DFT results

C12H12N2Te2 in P-1 was studied in r2SCAN+D3(BJ), where its average volume per atom equals 11.3 Å³/atom. In the lab, it shows a volume of 11.63 Å³/atom (93 K, diffraction).